We ran HSE06@PBE on Ga2AlSb3 [#156] and found that its calculated smallest valence-to-conduction band gap at the same k-point is 0.854 eV.
We ran WC on alpha-PtO2 [P-3m1] and found that its calculated smallest valence-to-conduction band gap at the same k-point is 1.846 eV.
Measurements on BN (hexagonal (layered), P63/mmc) find a smallest direct gap of 6.42 eV (film, 300 K, photocurrent excitation spectroscopy). When the (110) face of zinc-blende boron nitride (d_slab = 9.0 Å) is calculated with RPBE, the calculated smallest valence-to-conduction band gap at the same k-point is 2.767 eV.
When RbAuO2 [#63] is calculated with HSE06@PBE, the calculated smallest valence-to-conduction band gap at the same k-point is 3.803 eV.
Experimentally, bulk AlP (zincblende, F-43m) has a smallest direct gap of 3.63 eV (4 K, optical). We ran r²SCAN+D3(BJ) on the (110) face of cubic aluminium phosphide (d_slab = 15.5 Å) and found that its calculated smallest valence-to-conduction band gap at the same k-point is 1.950 eV.
We ran PBE0@PBE on a 2D sheet of InGa2Se2S [#8] (2L) and found that its calculated smallest valence-to-conduction band gap at the same k-point is 2.851 eV.
When bulk WMoSe4 (alloy, P63/mmc) is measured, the smallest direct gap is 1.56 eV (optical absorption at room temperature). We ran HSE06 hybrid DFT on a sheet of WMoSe4 [Pmmn] (1 layer) and found that its calculated smallest valence-to-conduction band gap at the same k-point is 2.052 eV.
Measurements on bulk GeBi2Te4 (R-3m) find a band gap of 0.23 eV. We ran LDA (VWN) on a sheet of GeBi2Te4 [R-3m] (1 layer) and found that its calculated smallest valence-to-conduction band gap at the same k-point is 1.069 eV.
When a sheet of ZrPCl [P3m1] (1 layer) is calculated with PBE+D3(BJ), the calculated smallest valence-to-conduction band gap at the same k-point is 2.069 eV.
We ran HSE06@PBE on a sheet of InGaSe2 [Cm] (1 layer) and found that its calculated smallest valence-to-conduction band gap at the same k-point is 2.583 eV.
We ran r2SCAN meta-GGA on the (11-20) face of CdSnTe3 [#160] (d_slab = 8.9 Å) and found that its calculated smallest valence-to-conduction band gap at the same k-point is 1.116 eV.
We ran BLYP on the (11-20) face of In2Ga2AlSb5 [#160] (d_slab = 9.0 Å) and found that its calculated smallest valence-to-conduction band gap at the same k-point is 0.953 eV.
Experiment gives SnGeS3 (P21/c) a band gap of 2.23 eV. We ran r2SCAN meta-GGA on SnGeS3 [#14] and found that its calculated smallest valence-to-conduction band gap at the same k-point is 1.840 eV.
When CdZnTe2 [#156] is calculated with GLLB-SC, the calculated smallest valence-to-conduction band gap at the same k-point is 1.474 eV.
We ran HSE06@PBE on a 2D sheet of Mo2S2SeTe [#8] (thickness 1 layer) and found that its calculated smallest valence-to-conduction band gap at the same k-point is 2.043 eV.
When GeBi2S2Te2 [#160] is calculated with rev-vdW-DF2, the calculated smallest valence-to-conduction band gap at the same k-point is 0.790 eV.